Calculated properties

formula & space group & method & volume [Å³ per atom] & measured \\
\hline
rhombohedral ordered GeTe0.25Se0.75 & R3m, rhombohedral & MACE-MPA-0 (machine-learned potential) & 25.0 & - \\
tetragonal Na2Sn5Bi & I4/mmm, tetragonal & PBEsol & 26.2 & - \\
monoclinic Al5InPAs5 & Pm, monoclinic & PBEsol & 23.3 & - \\
Fe7NiB4 & Amm2 & SevenNet-l3i5 (machine-learned potential) & 9.0 & - \\
MnTiP2 & P-3m1 & SevenNet-0 (machine-learned potential) & 14.7 & - \\
rhombohedral ordered In0.2Al0.8Sb & R3m, rhombohedral & PBEsol & 30.3 & - \\
rhombohedral ZrVC2 & R-3m, rhombohedral & MACE-MPA-0 (machine-learned potential) & 11.0 & - \\
hexagonal Co3Ge2 & P-6m2, hexagonal & MACE-MPA-0 (machine-learned potential) & 13.0 & - \\
zinc-blende InSb & F-43m & r²SCAN & 35.2 & volume = 33.98 Å³/atom (diffraction) \\
monoclinic Cs3P2Br7Cl2 & Cm, monoclinic & PBEsol & 31.7 & - \\
MoC & F-43m & PBEsol & 12.5 & - \\
orthorhombic InGa2P3 & Cmc21, orthorhombic & PBE & 22.6 & - \\
tetragonal ordered CdTe0.5Se0.5 & P-4m2, tetragonal & optB88-vdW & 33.2 & - \\
orthorhombic Zn5SSe3Te & Imm2, orthorhombic & SevenNet-l3i5 (machine-learned potential) & 24.1 & - \\
rhombohedral AlIn3Sb3As & R3m, rhombohedral & PBEsol & 31.5 & - \\
hexagonal MgReN2 & P63/mmc, hexagonal & PBEsol & 9.7 & - \\